rhombohedral sodium lanthanum oxide (NaLaO2) in R-3m | HSE06@PBE | calculated band gap E_g 5.7 eV
orthorhombic FePCl in Pmn21 | DFT (PBEsol) | atomic volume 14 A^3/atom
monoclinic iridium platinum nickel silicide (IrPt2NiSi4) in Pm, external pressure of 8 GPa | DFT (PBE) | longest Pt–neighbour distance in the first coordination sphere 2.897 Å | (V − V_0)/V_0 -3.884 %
cubic HfTa2 intermetallic in Fd-3m | DFT (PBEsol) (remark: doubtful) | Fermi-level density of states 2.171 states/eV per atom
monoclinic W4Mo intermetallic in C2/m, under biaxial strain of +0.8% in the (100) plane | DFT (PBEsol) | N(E) within ~0.2 eV of E_F 0.496 states/eV per atom | E_strain 3.230 meV atom⁻¹ | average in-plane stress (tensile positive) 4.256 GPa
tungsten telluride (WTe2), two-dimensional crystal, in-plane ε_xx = ε_yy = +3% | DFT (r2SCAN) | E_vac − E_CBM 4.2 eV
LiNbO3-type MnSnO3, under biaxial strain of -2% in the (0001) plane | rigid-ion Morse (force field) | atomic volume 12 A^3/atom [observed: unstrained MnSnO3 (R-3): volume 12.02 Å³/atom (diffraction)]
CuTe2Cl, two-dimensional crystal | WC | IP 5.0 eV
rhombohedral indium gallium antimonide (In3GaSb4) in R3m | r2SCAN+D4 (remark: doubtful: it includes the strain energy of another functional's geometry) | heat of formation -0.2 eV/atom
trigonal Sn4S3Se4Te in P3m1 | r2SCAN+D3(BJ) | atomic volume 26 A^3/atom
4H-ZnS, under biaxial strain of -1.5% in the (0001) plane | Stillinger-Weber (force field) | E_strain 3.443 meV atom⁻¹ | average in-plane stress (tensile positive) -2.063 GPa
V5B2Si T2 phase, under biaxial strain of +1.6% in the (100) plane | DFT (r2SCAN) | c lattice constant 10.88 Å | D_calc 5.556 g cm⁻³ | mean nearest-neighbor separation 2.180 Å | shortest Si–neighbor distance in the first coordination shell 2.469 Å | longest Si–neighbour distance in the first coordination sphere 2.720 Å | ε_⊥ (normal to the (100) plane) -0.679 % [observed: unstrained V5B2Si (T2, I4/mcm): a = 5.81, c = 10.79 Å (X-ray powder diffraction)]
monoclinic tantalum niobium vanadium oxide (TaNbV2O10) in Pm | hybrid DFT (HSE06) | calculated smallest direct gap 3.286 eV
rutile ZnF2 | hybrid DFT (HSE06) | calculated smallest direct gap 5.977 eV [observed: band gap 7.0 eV]
gamma-MoC | DFT (r2SCAN) | atomic volume 10 A^3/atom
trigonal Cs4WSO6 in P3 | DFT (PBE) (remark: doubtful) | electron effective mass 7.76 m₀